Ta2V3MoC6 (space group P3m1), at the lattice parameters of Ta2Nb3MoC6 / DFT (PBEsol) / mean distance to the closest neighbouring atom 2.194 Å / average of the 6 shortest interatomic distances from the V site 2.186 Å
cubic calcium zirconium oxide, initial space group Cmmm / DFT (PBE) / E_form -3.2 eV atom⁻¹ [experiment: CaZrO3 (Pnma): formation enthalpy = -1767 kJ/mol (298 K, Kubaschewski's thermochemical tables)]
SrCu2B2O6 (space group I4/mcm), +3% biaxial strain in the (100) plane / DFT (PBE) (remark: not the ground state) / unit cell dimension c 7.084 Å / volumetric mass density 3.701 g/cm3 / mean distance to the closest neighbouring atom 1.605 Å / shortest Cu nearest-neighbour distance 1.931 Å / longest Cu bond length in the first coordination shell 2.008 Å [experiment: unstrained SrCu2B2O6 (tetragonal, I-42m): density = 4.1 g/cm³; unstrained SrCu2B2O6 (I4/mcm): a = 9.001, c = 6.655 Å (diffraction)]
Ta2O5 (space group Pmmn), +1% biaxial strain in the (100) plane / DFT (PBE) / theoretical band gap 2.2 eV [experiment: unstrained Ta2O5 (Amm2): band gap = 4.0 eV (powder, diffuse reflectance)]
B1 cesium iodide, -3% (001) biaxial strain / PET-MAD-S 1.6 (machine-learned potential) / atomic volume 55 Å3/atom [experiment: unstrained CsI (Pm-3m): volume = 47.62 Å³/atom (diffraction)]
anatase-type stannic oxide / DFT (PBEsol) / theoretical minimum direct energy gap 1.539 eV [experiment: SnO2 (P42/mnm): band gap = 3.5 eV (n-type electrode)]
Ge2CO2 (space group I-4m2) / DFT-LDA / atomic volume 11 Å3/atom
L10 NiCo / DFT (PBEsol) / lowest optical-branch frequency at the BZ center (negative for an imaginary mode) 202.7 cm^-1
Ir5Ge2Si3 (space group P4/mmm) / r2SCAN meta-GGA / E_form -0.2 eV atom⁻¹
FeGa4 (space group Im-3m) / DFT (PBEsol) (remark: doubtful) / D(E) averaged from about 0.4 eV below to about 0.4 eV above E_F 0.751 states/eV per atom
Pt2PdNiSi4 (space group Pm), pressurized to 12 GPa / MACE-MPA-0 (machine-learned potential) / atomic volume 14 Å3/atom
NaGe5 (space group P-421m) / PET-OMat-S (machine-learned potential) / atomic volume 22 Å3/atom
Y2Sc2InN5 (space group I4/mmm) / PET-OMAD-S (machine-learned potential) (remark: without LO-TO splitting) / maximum zone-center phonon frequency (no LO-TO splitting) 643 cm^-1
CsBaMnO3 (space group Cmce) / PBE+U / E_form -2.2 eV atom⁻¹
SnGe4SeTe4 (space group R3m), (0001)-plane biaxial strain: +2.4%, cell clamped out of plane / rVV10 / energy difference ΔE with respect to the unstrained lattice 10.23 meV atom⁻¹ / direction-averaged in-plane stress σ_ip (positive for tension) 2.195 GPa
ScTiIr4 (space group F-43m) / PET-MAD-S 1.6 (machine-learned potential) / Hill-averaged shear modulus G_H 93.46 GPa / Young's modulus (Voigt–Reuss–Hill average) 248.5 GPa / stiffness matrix element C11 342.1 GPa / stiffness matrix element C12 192.5 GPa / stiffness matrix element C44 108.5 GPa / isotropic Poisson ratio (VRH) 0.329
CrB4 (space group Immm), +2% biaxial strain in the (010) plane / DFT (PBEsol) / longest B bond length in the first coordination shell 1.846 Å / strain perpendicular to the (010) plane -0.614 %
InGaS2 (space group P-6m2) / PBEsol+D3 / atomic volume 23 Å3/atom
Zr2Ti2CrN5 (space group Immm), +4.5% axial strain in the [100] direction / DFT (PBEsol) / D(E) averaged from about 0.2 eV below to about 0.2 eV above E_F 0.416 states/eV per atom / spin polarization near E_F 7.61 % / maximum local spin moment 2.497 Bohr magnetons / energy difference ΔE with respect to the unstrained lattice 24.52 meV atom⁻¹ / longitudinal stress in uniaxial tension (+) or compression (−) 16.89 GPa
ZnSnSe2 (space group P-6m2) / rev-vdW-DF2 / E_form -0.4 eV atom⁻¹
high quartz (silicon dioxide), -3% axial strain in the [1-100] direction / DFT (PBEsol) / avg. transverse strain ε_T 0.967 %
PtNiGe (space group Pm), +1.6% (010) biaxial strain / DFT (PBE) / a-axis lattice constant 6.601 Å / b lattice parameter 3.528 Å / unit cell dimension c 7.459 Å / volumetric mass density 12.48 g/cm3 / mean distance to the closest neighbouring atom 2.404 Å / shortest Ge nearest-neighbour distance 2.297 Å
VTi3Si2Ge2 (space group Pm) / revPBE (remark: doubtful: it includes the strain energy of another functional's geometry) / E_form -0.5 eV atom⁻¹
HfSn3O8 (space group I-42m), at 7.5 GPa / DFT (PBEsol) / atomic volume 11 Å3/atom